Calculated properties

RbMnF5 (#26)
functional: PBE+U
largest local spin magnetic moment μ_spin: 2.960 μ_B

SrCa2Co2O6 (I4/mmm)
functional: r²SCAN
largest local spin magnetic moment μ_spin: 2.710 μ_B

Sb2AlFeO6 (Pmm2), on the lattice of Sb2RuFeO6
functional: LAK
largest local spin magnetic moment μ_spin: 4.056 μ_B

RbCoCrF6 (#12)
functional: PBE+U
largest local spin magnetic moment μ_spin: 2.930 μ_B

copper(I) chromite (#12)
functional: r²SCAN
largest local spin magnetic moment μ_spin: 2.805 μ_B
observed: CuCrO2 (R-3m): ordered moment = 2.8 μB (for Cr, give or take 0.2, the largest moment of an elliptical helix, at 5 K, by neutron diffraction, on a single crystal)

manganese monotelluride (#194)
functional: r²SCAN
largest local spin magnetic moment μ_spin: 4.132 μ_B
observed: ordered moment = 5 μB (NiAs type, for Mn)

LaMn6CoO12 (#12)
functional: r²SCAN
largest local spin magnetic moment μ_spin: 3.910 μ_B

nickel hexathiohypodiphosphate (#12), +1.5% biaxial strain in the (001) plane, other dimensions held
functional: LDA+U
largest local spin magnetic moment μ_spin: 1.514 μ_B
observed: unstrained NiPS3 (monoclinic layered honeycomb, C2/m): ordered moment = 1.05 μB (for Ni, quoted from earlier experiment)